A7 phosphorus (space group R-3m), under uniaxial strain of +0.5% in the [1-100] direction by r2SCAN+D3(BJ) => a-axis lattice constant 3.450 Å, unit-cell parameter c 9.039 Å, density 3.324 g/cm^3, average nearest-neighbour interatomic distance 2.284 Å, shortest center-to-vertex distance in the P coordination polyhedron 2.284 Å, longest center-to-vertex distance in the P coordination polyhedron 2.298 Å; vs lab value: unstrained P (phase not stated): density = 1.82 g/cm³ (300 K)
TiCoCu (space group I4mm), at p = 7.5 GPa by LDA (VWN) => density of states within about 0.2 eV of the Fermi energy 0.760 states/eV per atom, average Fermi velocity 2.116 10⁵ m/s, largest on-site spin moment 0.000 μ_B
rhombohedral antimony(III) telluride, shear strain of +1.2% between the [11-20] and [1-100] directions by HSE06+D3 => average nearest-neighbour interatomic distance 3.009 Å, shortest center-to-vertex distance in the Te coordination polyhedron 2.975 Å, longest center-to-vertex distance in the Te coordination polyhedron 3.150 Å
Ta3Nb2Rh (space group P4/mmm), +0.75% equibiaxial strain in (001) by r²SCAN => a-axis lattice constant 3.292 Å, unit-cell parameter c 9.640 Å, density 13.22 g/cm^3, average nearest-neighbour interatomic distance 2.820 Å, shortest center-to-vertex distance in the Nb coordination polyhedron 2.836 Å, longest center-to-vertex distance in the Nb coordination polyhedron 3.292 Å
Cs2ScRuO6 (space group Fm-3m) by MACE-MPA-0 (machine-learned potential) => Voigt–Reuss–Hill shear modulus 55.39 GPa, Hill-averaged Young's modulus 143.2 GPa, elastic stiffness c11 174.1 GPa, elastic stiffness c12 86.06 GPa, elastic stiffness c44 64.56 GPa, νH 0.293
Ti4PtNiAl6 (space group Imm2) by r²SCAN => a-axis lattice constant 3.886 Å, unit-cell parameter b 3.907 Å, unit-cell parameter c 23.79 Å, density 5.582 g/cm^3, average nearest-neighbour interatomic distance 2.720 Å
fluorite-type AuIn2, under uniaxial strain of +0.75% in the [111] direction by SCAN+rVV10 => calculated energy gap 0.0 eV; vs lab value: unstrained AuIn2 (Fm-3m): band gap = 0 eV (a metal, no gap)
Mg2Ga2S5 (space group P-3m1), -2% biaxial strain in the (0001) plane by HSE06+D3 => a-axis lattice constant 3.613 Å, unit-cell parameter c 15.47 Å, density 3.307 g/cm^3, average nearest-neighbour interatomic distance 2.322 Å, shortest center-to-vertex distance in the Mg coordination polyhedron 2.490 Å, longest center-to-vertex distance in the Mg coordination polyhedron 2.577 Å
InMnVF6 (space group P312) by rMS-RPBEl => largest on-site spin moment 4.610 μ_B
WMo5N3 (space group P3m1) by GGA-PBEsol => calculated energy gap 0.0 eV
PtPd3Ge4 (space group Pm), shear strain of +2.25% between the [100] and [010] directions by r²SCAN => average nearest-neighbour interatomic distance 2.489 Å, shortest center-to-vertex distance in the Pt coordination polyhedron 2.484 Å, longest center-to-vertex distance in the Pt coordination polyhedron 3.010 Å
BaMg2Ag3 (space group P4/mmm) by GGA-PBEsol => lowest optical phonon frequency at Γ (imaginary shown as negative) 57.21 cm-1